Zn5S2Te3 in R3m, -2.25% uniaxial strain along [1-100], other dimensions held by DFT (PBEsol) (remark: doubtful: the gap is so narrow that the bands may be inverted) → average electron effective mass 0.11 m_0
Ga$_4$PSb$_3$ in Pmm2, orthorhombic by DFT (LDA) → mean atomic volume 25.6 Å^3/atom
Ge$_2$Si$_9$C in P3m1, trigonal by PET-MAD-S 1.6 (machine-learned potential) → elastic modulus C$_{44}$ 50.01 GPa
ScTaNO in P$\bar{6}$m2, hexagonal, fixed ScTaCO cell by DFT (PBEsol) → mean nearest-neighbor separation 2.231 Å, average distance from the N site to its 6 nearest neighbors 2.220 Å
rock-salt zinc(II) oxide in Fm$\bar{3}$m, cubic, +1% equibiaxial strain in (111) by SevenNet-l3i5 (machine-learned potential) → elastic strain energy 1.796 meV/atom, average in-plane normal stress (+ tensile, − compressive) 2.799 GPa
AlB2-type tantalum diboride by MS2 → density of electronic states g(E) within roughly 0.2 eV on either side of the Fermi level 0.329 states/eV per atom, ⟨v$_F$⟩ 8.930 10⁵ m/s
ZrTa4C5 in R-3m, +1.5% biaxial strain in the (0001) plane by DFT (PBEsol) → strain perpendicular to the (0001) plane -1.067 %
TaNbW$_2$As$_8$ in Cm, monoclinic, -2% equibiaxial strain in (100) by DFT (PBEsol) → density of electronic states g(E) within roughly 0.4 eV on either side of the Fermi level 0.317 states/eV per atom, elastic strain energy 13.96 meV/atom, average in-plane normal stress (+ tensile, − compressive) -6.589 GPa
PdNiSi2 in Pmc21, -2.4% uniaxial strain along [100], other dimensions held by DFT (PBEsol) → density of electronic states g(E) within roughly 0.2 eV on either side of the Fermi level 0.279 states/eV per atom, σ (uniaxial, tension positive) -5.452 GPa
SiGeC2 in P-6m2, -1.5% biaxial strain in the (10-10) plane by rev-vdW-DF2 → frequency of the lowest Γ-point optical mode (negative values denote imaginary frequencies) 44.20 cm⁻¹
BeHgZn2Te4 in C2, +0.8% biaxial strain in the (001) plane by HSE06@PBE → computed lowest direct band-gap energy E$_{dir}$ 1.739 eV
α′-Ag$_3$In in Pm$\bar{3}$m, cubic, under 5 GPa by SCAN → ⟨v$_F$⟩ 13.32 10⁵ m/s
Ti$_3$MoSi$_3$Ge in Pm, monoclinic by DFT (PBEsol) (remark: doubtful: it relaxed to a cell whose proportions differ from the given one's by over 8%) → density of electronic states g(E) within roughly 0.2 eV on either side of the Fermi level 0.583 states/eV per atom
GaAl3N4 in Pmc21, Pmc21 order with 42% unlike pairs by HSE06@PBE → computed band gap 4.71 eV [lab value: Al0.75Ga0.25N (alloy, wurtzite, P63mc): band gap = 5.25 eV (film, 300 K, deep-UV photoluminescence)]
SrCaZrMoO6 in Pmmm by DFT (LDA) → density of electronic states g(E) within roughly 0.2 eV on either side of the Fermi level 0.316 states/eV per atom
ZrGe$_2$SiO$_8$ in Immm, orthorhombic by DFT (PBE) → calculated density 5.306 g cm⁻³, mean nearest-neighbor separation 1.871 Å, length of lattice vector a 5.937 Å, length of lattice vector b 6.314 Å, c-axis lattice parameter 6.555 Å, average distance from the Zr site to its 6 nearest neighbors 2.060 Å
Ga$_4$Te$_2$SeS in Cm, monoclinic by DFT (PBEsol) → mean atomic volume 23.9 Å^3/atom
MgMn4Ge in Pmc21 by DFT (PBE) → largest local spin magnetic moment μ$_{spin}$ 2.890 Bohr magnetons
Si$_3$CSn$_2$ in P3m1, trigonal by rev-vdW-DF2 → formation energy per atom 0.37 eV per atom
scandium aluminate (ScAlO$_3$) in C2/m, monoclinic, uniaxially strained by -2.25% along [100] by DFT (PBEsol) → maximum first-shell bond length around oxygen 1.793 Å, average transverse strain 0.581 %
Fe$_2$PtNi in Pmmm, orthorhombic by DFT (PBEsol) → magnetization M 1.63 μ_B/atom
WMo2N3 in C2/m, +1% biaxial strain in the (001) plane by DFT (PBEsol) → maximum first-shell bond length around tungsten 2.170 Å, strain perpendicular to the (001) plane -0.587 %
monoclinic ZrO2 in P21/c, +1.6% biaxial strain in the (010) plane by GW (G0W0 from PBEsol) → computed lowest direct band-gap energy E$_{dir}$ 5.340 eV [lab value: unstrained ZrO2 (monoclinic, P21/c): smallest direct gap = 5.3 eV (electron energy loss spectroscopy)]
alpha2-trititanium aluminide by PET-OMat-S (machine-learned potential) → mean atomic volume 16.7 Å^3/atom [lab value: volume = 16.72 Å³/atom (300 K, diffraction)]
Cu$_4$TiS$_4$ in I$\bar{4}$2m, tetragonal, -4.5% equibiaxial strain in (001) by GLLB-SC (remark: doubtful) → reciprocal of the direction-averaged inverse hole effective mass 1.327 m_0
Ba$_3$Ni$_4$Ga$_4$ in I$\bar{4}$3m, cubic by DFT (PBE) → mean atomic volume 21.4 Å^3/atom
GaAl3Se4 in I-42m by MACE-MPA-0 (machine-learned potential) → frequency of the lowest Γ-point optical mode (negative values denote imaginary frequencies) -103.6 cm⁻¹
Sc$_2$YAlO$_6$ in P$\bar{6}$m2, hexagonal, under 16 GPa by SevenNet-l3i5 (machine-learned potential) → mean atomic volume 11.5 Å^3/atom
Al6N5P in Cm by hybrid DFT (HSE06) → computed lowest direct band-gap energy E$_{dir}$ 1.631 eV
Li₃LaPBi in P3m1, no. 156 by SevenNet-0 (machine-learned potential) → formation energy per atom -0.85 eV per atom
Ni$_6$GeSi$_2$ in P$\bar{6}$2m, hexagonal by MACE-MPA-0 (machine-learned potential) → elastic modulus C$_{44}$ 100.2 GPa, ν$_{VRH}$ 0.327, isotropic aggregate V$_P$ 6.124 km/s, transverse elastic wave velocity in the polycrystal 3.108 km/s, elastic Debye temperature θ$_D$ 462.1 K
monoclinic hafnia, -3% equibiaxial strain in (001) by DFT (PBEsol) → maximum first-shell bond length around hafnium 2.268 Å, strain perpendicular to the (001) plane 3.148 %